Formula & Space group & experimental value & Method & Remark & Result \\
\hline
GeTe & Cmcm, No. 63 & GeTe (Fm-3m): volume = 26.81 Å³/atom (diffraction) & LDA & doubtful: it relaxed to a cell whose proportions differ from the given one's by over 8% & atomic volume 28.9 Å³/atom \\
LaHgSi & I4$_1$md, No. 109 & - & GGA-PBEsol & - & enthalpy of formation -0.60 eV/atom \\